Within r2SCAN meta-GGA, the (010) surface of TaMnAl [Imma] is found to have a surface energy σ of 2.45 J m⁻². Within r2SCAN meta-GGA, Ti₃TaFe₂Ru₆Ge₄ [R3̄m, #166] is found to have a formation energy of -0.55 eV per atom. Within r2SCAN meta-GGA, the (101̄1) facet of HfCo₃ [R3̄m, #166] is found to have a surface energy σ of 2.42 J m⁻². SrFeZnGeAs [P4/nmm, #129] was studied in r2SCAN meta-GGA, where its ρ equals 5.76 g cm⁻³, its cohesive energy of the solid equals 3.42 eV per atom and its DOS(EF) equals 0.204 per eV per atom. BaCr₂ReO₆ [P6₃22, #182] was studied in r²SCAN+U, where its bulk modulus equals 99 GPa. Within r2SCAN meta-GGA, Sr₂MnOS₃ [P2, #3] is found to have a ρ of 3.79 g cm⁻³, a decomposition energy (negative if stable) of 68 meV/atom and a cohesive energy of the solid of 4.65 eV per atom. Within G0W0 with spin-orbit coupling, chalcopyrite MgSiAs₂ [I4̄2d, #122] is found to have a theoretical energy gap of 2.05 eV. In experiments on it, the band gap is 1.83 eV. Within r²SCAN+rVV10, CsCuPoTe₂Se [P2₁2₁2₁, #19] is found to have a magnetic moment of 0.00 μB per atom.